Cu2HgGeTeS3 (Cm) by HSE06 hybrid DFT → magnetization M 0.00 Bohr magnetons per atom
Cr2B3 (Cmcm) by r2SCAN meta-GGA → formation energy per atom -0.37 eV per atom
KNbO2 (P21/m) by r2SCAN+rVV10 → K0 139 GPa
Ba4Bi2O (I4mm), element: Ba by r2SCAN, initial state alone → site-averaged Ba 3d5/2 BE (initial-state approximation) 779.23 eV, range of initial-state Ba 3d5/2 binding energies across sites 0.89 eV
Mg4SnAs4 (Pnma), neutral Sn vacancy (V_Sn) by r2SCAN+rVV10 → net moment change per monovacancy (ΔM_vac) 0.00 μB
LiCuO2 (C2/m) by r2SCAN+U+rVV10 → density 4.57 g/cc
Bi16CuZr15O56 (P1) by r2SCAN meta-GGA (remark: the magnetic order is undecided) → magnetization M 0.01 Bohr magnetons per atom
BaCu2O4 (Pnma) by HSE06 hybrid DFT → calculated energy gap 2.89 eV
FrScTe2 (C2/c) by r2SCAN meta-GGA → shear modulus of elasticity 6 GPa, Young's modulus E 16 GPa
Bi25VO40 (C2) by derived from the study of a defect (r2SCAN, against HSE06's band edges), and from the study of self-trapping (r2SCAN, with the carrier's self-interaction removed) → hole-to-proton replacement energy -0.93 eV
sulvanite-type Cu3TaS4 (P-43m) by HSEsol → calculated energy gap 2.92 eV; vs experiment: band gap = 2.75 eV (powder, optical measurement)
CdIn3As3Te (R3m) by r2SCAN+rVV10 → calculated energy gap 0.19 eV